Simulation summary

Hf6PtAl2 (P-62m) by rev-vdW-DF2 => calculated band gap 0.00 eV
PrRuSi (P4/nmm) by HISS => calculated band gap 0.00 eV
Hf3N8Sc3V (R-3m) by PBEsol+DMFT => calculated band gap 0.00 eV
HfPd2O6 (P-31m) by r2SCAN0 => calculated band gap 3.85 eV
AuInMg2S4 (Fmm2) by hybrid DFT (HSE06) => calculated band gap 2.20 eV
MgC2 (P42/mnm), +1.5% biaxial strain in the (110) plane by GW (G0W0@r2SCAN) => calculated band gap 4.73 eV
MnPd4Pt (C2/m), (001) plane strained biaxially by +2% by hybrid DFT (HSE06) => calculated band gap 0.00 eV
Cu4Fe2GaIn (P4/mmm), with the lattice vectors of Fe2Rh4InGa by PBEsol+DMFT => calculated band gap 0.00 eV
Cd3Hg5O8 (P1) by HSE06+D3(BJ) => calculated band gap 1.58 eV
TlGaSeTe (R3m) by HSE06+D3(BJ) => calculated band gap 0.16 eV
Fe6TlSn (P4/mmm) by DFT (PBEsol) => calculated band gap 0.00 eV
Al2FeRh3 (P4/mmm) by EV93 => calculated band gap 0.00 eV
Cu2SSe2Si (Cmc21) by PBEsol+D3(BJ) => calculated band gap 0.69 eV
GeTe (P63/mmc) by vdW-DF-cx => calculated band gap 0.00 eV; vs measured: GeTe (amorphous): optical gap 0.7 eV (298 K, Tauc extrapolation, optical absorption)
C4H8N2S2 (C2/c), at a pressure of 4 GPa by HSE06+D3 => calculated band gap 4.68 eV
ReSe8Ti3 (P-3m1) by rev-vdW-DF2 => calculated band gap 0.00 eV
BGa2Mn2Y2 (C2/m) by AM05 => calculated band gap 0.00 eV
At2Pb (P63mc) by mBJ+SOC => calculated band gap 1.03 eV
Hg3Zn5S5Se3 (P3m1), +1% biaxial strain in the (0001) plane by HSE12 => calculated band gap 1.06 eV
KNbS3 (Pm-3m) by HSE12 => calculated band gap 0.00 eV
niobium monoxide (Pm-3m) by hybrid DFT (HSE06) => calculated band gap 0.00 eV; vs measured: band gap 0 eV (a metal, no gap)
CsInBiH (P3m1), +1% biaxial strain in the (0001) plane by sX-LDA (remark: doubtful: the gap is so narrow that the bands may be crossed or inverted) => calculated band gap 0.08 eV
Ga7AlTe3Se5 (P3m1), +0.75% biaxial strain in the (0001) plane by HSE06+D3(BJ) => calculated band gap 1.20 eV
Ag2CdGeSTe3 (Cm), Cm ordering, 50% unlike pairs by TPSSh => calculated band gap 0.85 eV